Calculated properties

[PBE+D3(BJ)] ReV2WS8 [P-6m2, No. 187]: volume = 16.7 Å³ per atom
[PET-OMat-S (machine-learned potential)] D022 tantalum trialuminide, +1% uniaxial strain along [110]: volume = 16.1 Å³ per atom; vs experimental value: unstrained TaAl3 (I4/mmm): volume = 15.75 Å³/atom (293 K, diffraction)
[GGA-PBEsol] TiZrHfN3 [C2/m, No. 12]: volume = 10.9 Å³ per atom
[GGA-PBE] ScSnSbS4 [I-4m2, No. 119]: volume = 23.9 Å³ per atom